Benchmark for rock-salt UN

Young's modulus. Experiment gives 265 GPa (cubic, 300 to 700 K), 261.84 GPa (293 K) and 260.4 GPa (NaCl type, polycrystal, 298 K, adiabatic, porosity fit at zero porosity). Calculations give 191.6 GPa with DFT (PBEsol), 183.5 GPa with DFT-LDA and 192.1 GPa with MACE-MPA-0 (machine-learned potential).

Density. Measurements give 14.32 g/cm³ (cubic), 14.402 g/cm³ (X-ray) and 14.31 g/cm³ (NaCl type, X-ray). Calculations give 15.03 g/cm³ with DFT (PBEsol) and 14.5 g/cm³ with DFT (PBE).

Longitudinal speed of sound. Experiment gives 4.8 km/s (corrected to zero porosity, by ultrasonic pulse-echo, on a polycrystal) and 4.802 km/s (polycrystal, ultrasonic pulse-echo). Calculations give 4.539 km/s with MACE-MPA-0 (machine-learned potential), 4.697 km/s with DFT (PBEsol) and 4.742 km/s with DFT-LDA.